DFT results

| compound | symmetry | case | functional | remark | result | observed |
|---|---|---|---|---|---|---|
| Tl2AsBi | I-42d | +1.2% biaxial strain in the (110) plane | PBEsol | - | density of electronic states g(E) within roughly 0.2 eV on either side of the Fermi level 0.182 states/eV per atom; E<sub>strained</sub> − E<sub>unstrained</sub> 1.761 meV per atom; average in-plane stress (tensile positive) 0.685 GPa | - |
| MoCo<sub>3</sub>Si<sub>4</sub> | R3 | +1.5% isotropic strain within the (10-10) plane | PBEsol | - | density of electronic states g(E) within roughly 0.2 eV on either side of the Fermi level 0.758 states/eV per atom; E<sub>strained</sub> − E<sub>unstrained</sub> 5.896 meV per atom; average in-plane stress (tensile positive) 5.338 GPa | - |
| TiTa<sub>2</sub>SnC<sub>4</sub> | R3m | - | PBEsol | - | density of electronic states g(E) within roughly 0.2 eV on either side of the Fermi level 0.141 states/eV per atom | - |
| ZrFeRhGa | F-43m | - | vdW-DF3-opt1 | - | density of electronic states g(E) within roughly 0.2 eV on either side of the Fermi level 0.168 states/eV per atom; Fermi velocity averaged over the Fermi surface 2.907 10⁵ m/s | - |
| Ca<sub>2</sub>Ir<sub>4</sub>ZnSn<sub>3</sub> | P-4m2 | - | optB88-vdW | - | density of electronic states g(E) within roughly 0.2 eV on either side of the Fermi level 0.416 states/eV per atom | - |
| VCo<sub>6</sub>Ge | P4/mmm | - | PBEsol | - | density of electronic states g(E) within roughly 0.2 eV on either side of the Fermi level 1.204 states/eV per atom; spin polarization near the Fermi level -53.62 %; largest local magnetic moment (spin contribution) 1.481 Bohr magnetons | - |
| CuMn3Ag2 | Pm | - | r2SCAN | - | density of electronic states g(E) within roughly 0.2 eV on either side of the Fermi level 0.418 states/eV per atom; spin polarization near the Fermi level 15.02 %; largest local magnetic moment (spin contribution) 4.230 Bohr magnetons | - |
| Mg<sub>3</sub>RuPd<sub>2</sub>InPb<sub>2</sub> | Amm2 | lattice fixed to that of Mg<sub>3</sub>RuPd<sub>2</sub>InGe<sub>2</sub> | r2SCAN | doubtful | density of electronic states g(E) within roughly 0.2 eV on either side of the Fermi level 0.360 states/eV per atom | - |
| RuCoPbO6 | P312 | - | r2SCAN-L | - | density of electronic states g(E) within roughly 0.2 eV on either side of the Fermi level 0.321 states/eV per atom; spin polarization near the Fermi level 73.79 %; largest local magnetic moment (spin contribution) 0.932 Bohr magnetons | - |
| Ti<sub>2</sub>Fe<sub>2</sub>Ir<sub>2</sub>SnAl | P-4m2 | ε = -3% along [110], all other strain components zero | PBEsol | - | density of electronic states g(E) within roughly 0.2 eV on either side of the Fermi level 0.355 states/eV per atom; spin polarization near the Fermi level 66.43 %; largest local magnetic moment (spin contribution) 0.567 Bohr magnetons; E<sub>strained</sub> − E<sub>unstrained</sub> 13.92 meV per atom; uniaxial stress (+ tensile, − compressive) -11.47 GPa | - |
| gamma-MoC | P-6m2 | +0.75% biaxial strain in the (0001) plane | HSE06 | - | density of electronic states g(E) within roughly 0.2 eV on either side of the Fermi level 0.161 states/eV per atom; Fermi velocity averaged over the Fermi surface 6.214 10⁵ m/s | - |
| CrB-type vanadium monoboride | Cmcm | uniaxial [100] strain of -2.25% | LAK | - | density of electronic states g(E) within roughly 0.2 eV on either side of the Fermi level 0.282 states/eV per atom; Fermi velocity averaged over the Fermi surface 4.318 10⁵ m/s | - |
| Sc<sub>4</sub>BiTe<sub>2</sub>Se | I4/mmm | - | r2SCAN | - | density of electronic states g(E) within roughly 0.2 eV on either side of the Fermi level 0.545 states/eV per atom | - |
| FeCo<sub>2</sub>Ga | P4/mmm | - | r2SCAN | - | density of electronic states g(E) within roughly 0.2 eV on either side of the Fermi level 0.407 states/eV per atom; Fermi velocity averaged over the Fermi surface 3.893 10⁵ m/s; spin polarization near the Fermi level -2.16 %; largest local magnetic moment (spin contribution) 2.992 Bohr magnetons; orbital moment of the most magnetic element 0.039 Bohr magnetons | - |
| VMnGaC | P6<sub>3</sub>mc | - | LDA | - | density of electronic states g(E) within roughly 0.2 eV on either side of the Fermi level 0.850 states/eV per atom; spin polarization near the Fermi level 34.91 %; largest local magnetic moment (spin contribution) 1.234 Bohr magnetons; E<sub>MAE</sub> (easy axis > 0) -0.035 meV per atom; K<sub>u</sub> -0.510 MJ/m³; orbital moment of the most magnetic element 0.007 Bohr magnetons | - |
| B2 LuZn | Pm-3m | - | r2SCAN+D3(BJ) | - | density of electronic states g(E) within roughly 0.2 eV on either side of the Fermi level 0.625 states/eV per atom; Fermi velocity averaged over the Fermi surface 5.438 10⁵ m/s | - |
| Cu2RhBr6 | R-3 | lattice parameters set to Cu2RhCl6 values | r2SCAN+D3(BJ) | - | density of electronic states g(E) within roughly 0.2 eV on either side of the Fermi level 0.675 states/eV per atom; spin polarization near the Fermi level -97.13 %; largest local magnetic moment (spin contribution) 0.286 Bohr magnetons | - |
| europium(III) oxybromide | P4/nmm | uniaxial [001] strain of +1.6% | r2SCAN+D3(BJ) | - | density of electronic states g(E) within roughly 0.2 eV on either side of the Fermi level 0.446 states/eV per atom; spin polarization near the Fermi level 99.96 %; largest local magnetic moment (spin contribution) 5.934 Bohr magnetons; E<sub>strained</sub> − E<sub>unstrained</sub> 0.097 meV per atom; uniaxial stress (+ tensile, − compressive) 0.278 GPa | - |
| CoNi<sub>3</sub> | I4/mmm | - | MS-PBEl | - | density of electronic states g(E) within roughly 0.2 eV on either side of the Fermi level 0.870 states/eV per atom; Fermi velocity averaged over the Fermi surface 2.968 10⁵ m/s; spin polarization near the Fermi level -66.84 %; largest local magnetic moment (spin contribution) 1.789 Bohr magnetons | CoNi3 (alloy, Fm-3m): ordered moment = 1.9 μB (for Co, neutron diffuse scattering) |
| Ti<sub>2</sub>Ni<sub>4</sub>SnGa | P4/mmm | - | r2SCAN | - | density of electronic states g(E) within roughly 0.2 eV on either side of the Fermi level 0.823 states/eV per atom | - |
| CaNi<sub>3</sub>Si<sub>2</sub> | P6/mmm | - | r2SCAN | - | density of electronic states g(E) within roughly 0.2 eV on either side of the Fermi level 0.598 states/eV per atom | - |
| Nb<sub>5</sub>Se<sub>2</sub> | I4/mmm | - | rev-vdW-DF2 | doubtful | density of electronic states g(E) within roughly 0.2 eV on either side of the Fermi level 0.766 states/eV per atom | - |
| Eu<sub>2</sub>Pt | Fm-3m | - | HSE06 | - | density of electronic states g(E) within roughly 0.2 eV on either side of the Fermi level 0.219 states/eV per atom; spin polarization near the Fermi level -19.59 %; largest local magnetic moment (spin contribution) 6.729 Bohr magnetons | - |
| YGa<sub>2</sub>Sb | P4/mmm | - | TM | - | density of electronic states g(E) within roughly 0.2 eV on either side of the Fermi level 0.324 states/eV per atom | - |